{"compound": "Zn9Mn9N17", "space_group": "P3m1, trigonal", "method": "r2SCAN meta-GGA", "maximum magnetic moment on an individual atom [μB]": 2.93, "μ_0M [T]": 0.66, "energetic preference for ferromagnetism over the lowest-lying alternative ordering [meV per magnetic atom]": -23}
{"compound": "Ni6PtGe", "space_group": "Fm-3m, cubic", "method": "r2SCAN meta-GGA", "maximum magnetic moment on an individual atom [μB]": 0.62, "μ_0M [T]": 0.46, "magnitude of the spin polarization at the Fermi level [%]": 33, "energetic preference for ferromagnetism over the lowest-lying alternative ordering [meV per magnetic atom]": 37}
{"compound": "CrO2", "space_group": "Pa-3", "method": "r2SCAN meta-GGA", "maximum magnetic moment on an individual atom [μB]": 2.04, "μ_0M [T]": 0.89, "magnitude of the spin polarization at the Fermi level [%]": 100, "energetic preference for ferromagnetism over the lowest-lying alternative ordering [meV per magnetic atom]": 212, "observed": "CrO2 (P42/mnm): saturation magnetisation = 0.647 T (298 K)"}
{"compound": "Pd2Pt3", "space_group": "R-3m, rhombohedral", "method": "r2SCAN meta-GGA", "remark": "the magnetic order is undecided", "maximum magnetic moment on an individual atom [μB]": 0.31, "μ_0M [T]": 0.21, "magnitude of the spin polarization at the Fermi level [%]": 31, "energetic preference for ferromagnetism over the lowest-lying alternative ordering [meV per magnetic atom]": 2}
{"compound": "TaCoIr2", "space_group": "P4/mmm", "method": "r2SCAN meta-GGA", "maximum magnetic moment on an individual atom [μB]": 1.44, "μ_0M [T]": 0.00, "magnitude of the spin polarization at the Fermi level [%]": 0.00, "energetic preference for ferromagnetism over the lowest-lying alternative ordering [meV per magnetic atom]": -61}
{"compound": "Sc5Si4", "space_group": "Pnma, orthorhombic", "method": "r2SCAN meta-GGA", "remark": "the magnetic order is undecided", "maximum magnetic moment on an individual atom [μB]": 0.18, "μ_0M [T]": 0.09, "magnitude of the spin polarization at the Fermi level [%]": 27, "energetic preference for ferromagnetism over the lowest-lying alternative ordering [meV per magnetic atom]": 2}
{"compound": "paramelaconite (Cu4O3)", "method": "r2SCAN+U", "maximum magnetic moment on an individual atom [μB]": 0.64, "μ_0M [T]": 0.00, "energetic preference for ferromagnetism over the lowest-lying alternative ordering [meV per magnetic atom]": -18, "observed": "ordered moment = 0.46 μB (single crystal, for Cu, single-crystal neutron diffraction)"}
{"compound": "Fe7Pd3", "space_group": "C2/m", "method": "r2SCAN meta-GGA", "maximum magnetic moment on an individual atom [μB]": 3.14, "μ_0M [T]": 1.90, "magnitude of the spin polarization at the Fermi level [%]": 64, "energetic preference for ferromagnetism over the lowest-lying alternative ordering [meV per magnetic atom]": 31.2}
{"compound": "Li2MnSiO4", "space_group": "Pmn21", "method": "r2SCAN+U", "maximum magnetic moment on an individual atom [μB]": 4.08, "μ_0M [T]": 0.00, "energetic preference for ferromagnetism over the lowest-lying alternative ordering [meV per magnetic atom]": -5}
{"compound": "LiCa2CeSeS3", "space_group": "Cmcm", "method": "r2SCAN meta-GGA", "remark": "the magnetic order is undecided", "maximum magnetic moment on an individual atom [μB]": 0.99, "μ_0M [T]": 0.00}
{"compound": "RbSr2GdSn12O16", "space_group": "P3", "method": "r2SCANh", "remark": "the magnetic order is undecided", "maximum magnetic moment on an individual atom [μB]": 6.91, "μ_0M [T]": 0.14, "energetic preference for ferromagnetism over the lowest-lying alternative ordering [meV per magnetic atom]": 0.0}
{"compound": "Fe4CoP4", "space_group": "Cm, monoclinic", "method": "r2SCAN meta-GGA", "maximum magnetic moment on an individual atom [μB]": 2.50, "μ_0M [T]": 0.00, "magnitude of the spin polarization at the Fermi level [%]": 0.00, "energetic preference for ferromagnetism over the lowest-lying alternative ordering [meV per magnetic atom]": -30}
{"compound": "FeRuP", "space_group": "P-62m, hexagonal", "method": "r2SCAN meta-GGA", "maximum magnetic moment on an individual atom [μB]": 1.73, "μ_0M [T]": 0.00, "magnitude of the spin polarization at the Fermi level [%]": 0.00, "energetic preference for ferromagnetism over the lowest-lying alternative ordering [meV per magnetic atom]": -67}
{"compound": "CoNb2O3", "space_group": "P4/mmm", "method": "DFT (PBEsol)", "maximum magnetic moment on an individual atom [μB]": 1.19, "μ_0M [T]": 0.00, "magnitude of the spin polarization at the Fermi level [%]": 0.00, "energetic preference for ferromagnetism over the lowest-lying alternative ordering [meV per magnetic atom]": -77}
{"compound": "Cr7C5", "space_group": "C2/m, monoclinic", "method": "r2SCAN meta-GGA", "maximum magnetic moment on an individual atom [μB]": 1.58, "μ_0M [T]": 0.00, "magnitude of the spin polarization at the Fermi level [%]": 0.00}
{"compound": "SrCu10MnSb4S13", "space_group": "Fmm2", "method": "HSE06 hybrid DFT", "maximum magnetic moment on an individual atom [μB]": 4.26, "μ_0M [T]": 0.10}
{"compound": "VAs2O5", "space_group": "C2/c", "method": "r2SCAN+U", "maximum magnetic moment on an individual atom [μB]": 0.69, "μ_0M [T]": 0.00, "energetic preference for ferromagnetism over the lowest-lying alternative ordering [meV per magnetic atom]": -16}
{"compound": "Ac4Al3CrO12", "space_group": "P4/mmm, tetragonal", "method": "r2SCAN meta-GGA", "maximum magnetic moment on an individual atom [μB]": 2.31, "μ_0M [T]": 0.00, "energetic preference for ferromagnetism over the lowest-lying alternative ordering [meV per magnetic atom]": -60}
{"compound": "Cu2V2O7", "space_group": "C2, monoclinic", "method": "r2SCAN+U+rVV10", "maximum magnetic moment on an individual atom [μB]": 0.71, "μ_0M [T]": 0.00, "energetic preference for ferromagnetism over the lowest-lying alternative ordering [meV per magnetic atom]": -4, "observed": "Cu2V2O7 (Fdd2): ordered moment = 0.84 μB (for Cu, 5 K, neutron powder diffraction)"}
{"compound": "CuSiO3", "space_group": "Pmma", "method": "r2SCAN+U+rVV10", "maximum magnetic moment on an individual atom [μB]": 0.74, "μ_0M [T]": 0.00, "energetic preference for ferromagnetism over the lowest-lying alternative ordering [meV per magnetic atom]": -2}
{"compound": "WCo5", "space_group": "P63/mmc, hexagonal", "method": "r2SCAN meta-GGA", "maximum magnetic moment on an individual atom [μB]": 2.09, "μ_0M [T]": 0.91, "magnitude of the spin polarization at the Fermi level [%]": 53, "energetic preference for ferromagnetism over the lowest-lying alternative ordering [meV per magnetic atom]": 4}
{"compound": "PaFe3", "space_group": "P63/mmc, hexagonal", "method": "r2SCAN meta-GGA", "maximum magnetic moment on an individual atom [μB]": 2.26, "μ_0M [T]": 1.04, "magnitude of the spin polarization at the Fermi level [%]": 77, "energetic preference for ferromagnetism over the lowest-lying alternative ordering [meV per magnetic atom]": 35}
{"compound": "CuV2O6", "space_group": "P-1, triclinic", "method": "r2SCAN+U", "maximum magnetic moment on an individual atom [μB]": 0.71, "μ_0M [T]": 0.00, "energetic preference for ferromagnetism over the lowest-lying alternative ordering [meV per magnetic atom]": -3, "observed": "CuV2O6 (triclinic, P-1): ordered moment = 0.72 μB (for Cu, 0 K, powder neutron diffraction with NMR extrapolation)"}
{"compound": "LuSc22MoSe24S24", "space_group": "P1, triclinic", "method": "HSEsol", "remark": "the magnetic order is undecided", "maximum magnetic moment on an individual atom [μB]": 1.90, "μ_0M [T]": 0.02}
{"compound": "ordered CuI0.5Br1.5", "space_group": "Imm2, orthorhombic", "method": "r2SCAN meta-GGA", "remark": "the magnetic order is undecided", "maximum magnetic moment on an individual atom [μB]": 0.22, "μ_0M [T]": 0.00, "magnitude of the spin polarization at the Fermi level [%]": 0.00, "energetic preference for ferromagnetism over the lowest-lying alternative ordering [meV per magnetic atom]": -3}
{"compound": "Ba2LaIn4B4N4", "space_group": "P-6m2, hexagonal", "method": "r2SCAN meta-GGA", "remark": "the magnetic order is undecided", "maximum magnetic moment on an individual atom [μB]": 0.04, "μ_0M [T]": 0.03, "magnitude of the spin polarization at the Fermi level [%]": 46}
{"compound": "Fe2NiSi", "space_group": "F-43m, cubic", "method": "r2SCAN meta-GGA", "maximum magnetic moment on an individual atom [μB]": 2.90, "μ_0M [T]": 1.42, "magnitude of the spin polarization at the Fermi level [%]": 20, "observed": "saturation moment per atom = 1.025 μB (inverse Heusler, Hg2CuTi type, SQUID magnetometry)"}
{"compound": "monoclinic double perovskite Sr2GdTaO6", "method": "r2SCAN+rVV10", "remark": "the magnetic order is undecided", "maximum magnetic moment on an individual atom [μB]": 6.84, "μ_0M [T]": 0.57, "energetic preference for ferromagnetism over the lowest-lying alternative ordering [meV per magnetic atom]": 0.0}
{"compound": "Ni4V9O27", "space_group": "P1, triclinic", "method": "r2SCAN+U", "remark": "the magnetic order is undecided", "maximum magnetic moment on an individual atom [μB]": 1.67, "μ_0M [T]": 0.19, "energetic preference for ferromagnetism over the lowest-lying alternative ordering [meV per magnetic atom]": 0.0}
{"compound": "Tl4RhRu3O14", "space_group": "R-3m, rhombohedral", "method": "r2SCAN meta-GGA", "remark": "the magnetic order is undecided", "maximum magnetic moment on an individual atom [μB]": 1.23, "μ_0M [T]": 0.10, "magnitude of the spin polarization at the Fermi level [%]": 28, "energetic preference for ferromagnetism over the lowest-lying alternative ordering [meV per magnetic atom]": -16}
{"compound": "Ti4Ge7MoF32", "space_group": "Pm, monoclinic", "method": "r2SCAN+U+rVV10", "remark": "the magnetic order is undecided", "maximum magnetic moment on an individual atom [μB]": 2.25, "μ_0M [T]": 0.07, "energetic preference for ferromagnetism over the lowest-lying alternative ordering [meV per magnetic atom]": 0.0}
{"compound": "Sr21Eu2O24", "space_group": "P2/m, monoclinic", "method": "r2SCAN meta-GGA", "remark": "the magnetic order is undecided", "maximum magnetic moment on an individual atom [μB]": 5.97, "μ_0M [T]": 0.17, "energetic preference for ferromagnetism over the lowest-lying alternative ordering [meV per magnetic atom]": 0.0}